{"compound": "In8As7P", "space_group": "F-43m", "system": "interstitial H", "method": "r²SCAN+rVV10, against HSE06's band edges", "formation energy of H_i⁺ at the VBM [eV]": 1.02}
{"compound": "Bi3CuO6", "space_group": "P2/m", "method": "r²SCAN+U", "modulus of elasticity in shear [GPa]": 37, "Young's modulus (Y) [GPa]": 97}
{"compound": "SrPa2O6", "space_group": "Immm", "method": "r2SCAN meta-GGA", "B0 [GPa]": 191}
{"compound": "NaSb2Ta6W7", "space_group": "P4/mmm, tetragonal", "method": "r2SCAN meta-GGA", "B0 [GPa]": 143}
{"compound": "Al4AsP3", "space_group": "P2/m, monoclinic", "method": "r2SCAN meta-GGA", "ΔHf [eV per atom]": -0.67}
{"compound": "gallium tantalate", "space_group": "C2/m, monoclinic", "method": "r2SCAN meta-GGA", "modulus of elasticity in shear [GPa]": 71, "Young's modulus (Y) [GPa]": 191}
{"compound": "spinel ZFO", "space_group": "Fd-3m, cubic", "method": "r²SCAN+U", "modulus of elasticity in shear [GPa]": 75, "Young's modulus (Y) [GPa]": 198, "measured": "shear modulus 62.5 GPa (single crystal, Hill average of ultrasonic elastic constants of Watanabe et al.)"}
{"compound": "Y3PON4", "space_group": "I4/mcm", "method": "HSE06 hybrid DFT", "theoretical Eg^dir [eV]": 2.87, "theoretical energy gap including spin-orbit interaction [eV]": 2.68}
{"compound": "AsGe16N31Zn16", "space_group": "P1, triclinic", "method": "r2SCAN meta-GGA", "ΔHf [eV per atom]": -0.29}
{"compound": "TaAl2Si", "space_group": "I4/mmm", "system": "(110) surface", "method": "r2SCAN meta-GGA", "surface formation energy [J/m²]": 1.16}
{"compound": "Ca4H8N2", "space_group": "Cm, monoclinic", "method": "r2SCAN meta-GGA", "mass per unit volume [g/cm^3]": 1.96, "cohesive energy of the solid [eV per atom]": 3.29}
{"compound": "B2LaRh2", "space_group": "I4/mmm, tetragonal", "method": "DFT (PBEsol)", "V/N [Å3/atom]": 14.9}
{"compound": "Ag3As6La3LiMg2", "space_group": "P31m, trigonal", "method": "DFT (PBEsol)", "net magnetization [μB per atom]": 0.00}
{"compound": "ScMo2As2S2", "space_group": "P63/mmc", "system": "(0001) surface", "method": "r2SCAN meta-GGA", "surface formation energy [J/m²]": 0.04}
{"compound": "Al5Cu2Li3S10", "space_group": "I-42d, tetragonal", "method": "r2SCAN meta-GGA", "net magnetization [μB per atom]": 0.00}
{"compound": "Ba3GeO", "space_group": "P42/nmc", "method": "r²SCAN+rVV10", "V/N [Å3/atom]": 30.4}
{"compound": "SrRh2P4", "space_group": "I4/mmm", "system": "(321) surface", "method": "r2SCAN meta-GGA", "workfunction [eV]": 4.02}
{"compound": "SrEr2Te4", "space_group": "R-3m", "system": "carriers: electrons", "method": "HSE06 with spin-orbit coupling where it matters, over all directions", "remark": "without spin-orbit coupling", "CBM effective mass [m0]": 0.44}
{"compound": "InAlAs2", "space_group": "Pna21", "system": "interstitial H", "method": "the study of a defect (r²SCAN, against HSE06's band edges)", "mid-gap defect formation energy in the most favourable chemical-potential limit [eV]": 1.88}
{"compound": "Bi4Mn2Ni2Rh", "space_group": "P42/m, tetragonal", "method": "r2SCAN meta-GGA", "maximum local magnetic moment [Bohr magnetons]": 3.95, "saturation magnetization [T]": 0.53, "magnitude of the spin polarisation of the Fermi-level density of states [%]": 14, "energy advantage of parallel spin alignment over the best alternative arrangement [meV per magnetic atom]": 14}
{"compound": "FeMo17NiS39Ti3", "space_group": "P1, triclinic", "method": "r2SCAN meta-GGA", "remark": "the magnetic order is undecided", "maximum local magnetic moment [Bohr magnetons]": 3.27, "saturation magnetization [T]": 0.05, "magnitude of the spin polarisation of the Fermi-level density of states [%]": 20, "energy advantage of parallel spin alignment over the best alternative arrangement [meV per magnetic atom]": 0.0}
{"compound": "MgSc2Te4", "space_group": "Pnma", "method": "r²SCAN+rVV10", "theoretical Eg^dir [eV]": 0.96}
{"compound": "Ga2N2Ti3", "space_group": "P63/mmc, hexagonal", "system": "(10-11) slab", "method": "r2SCAN meta-GGA", "surface formation energy [J/m²]": 1.60}
{"compound": "InSbSe3", "space_group": "Pnma, orthorhombic", "system": "(0 0 1) slab", "method": "r²SCAN+rVV10", "IP [eV]": 5.76}